Calculated properties

| Formula | Space group | Method | Atomic volume [Å3/atom] | experimental value |
|---|---|---|---|---|
| Ni3B | I-42m | DFT (r2SCAN) | 9.1 | Ni3B (Pnma): volume = 9.48 Å³/atom (293 K, diffraction) |
| NbO4Rh | P2/c | DFT (r2SCAN) | 11.0 | - |